Q: What does DFT (LDA) give for K3Br2Cl (space group Cmcm)?
A: The volume is 30.2 Å³ per atom.

Task: estimate the DFT-PBEsol result for Ga₃AlP₃Sb (space group #160).
Answer: volume 22.1 Å³ per atom

Task: estimate the PET-OMat-S (machine-learned potential) result for Ba₃SrTa₂O₉ (space group #164) (+1.2% isotropic strain within the (10-10) plane).
Answer: volume 16.3 Å³ per atom
As measured, unstrained Ba3SrTa2O9 (P63/mmc) has a volume of 16.34 Å³/atom (diffraction).

Task: estimate the r2SCAN-L result for Ti5Pd (space group P4/mmm).
Answer: volume 16.7 Å³ per atom